Simulation summary

crystal	space group	method	volume [Å³/atom]	experimental value
tantalum telluride (TaTe5)	#63	rev-vdW-DF2	30.8	-
scandium hafnium nitride (Sc2HfN3)	#12	r2SCAN meta-GGA	11.4	-
molybdenum manganese boride (Mo2MnB2)	#127	r2SCAN meta-GGA	10.7	-
Co7PdSi16	Fm-3m	r2SCAN meta-GGA	12.8	-
Fe5Si3O12	#9	r2SCAN meta-GGA	10.0	Fe5Si3O12 (Ia-3d): volume = 10.06 Å³/atom (diffraction)
SrCu2Ga3 intermetallic	#191	r2SCAN+rVV10	17.3	-
iron aluminum tin oxide (FeAl15Sn8O32)	#1	r2SCAN meta-GGA	14.1	-
Zr6PtGa intermetallic	#123	r2SCAN meta-GGA	20.3	-
thulium gallium germanide (Tm2GaGe)	#11	r2SCAN meta-GGA	22.0	-
rhombohedral boron carbide	-	r2SCAN meta-GGA	7.4	-
lithium thioantimonate	#31	r2SCAN meta-GGA	21.9	-
tetrapotassium pyrophosphate	#194	HSE06 hybrid DFT	17.6	-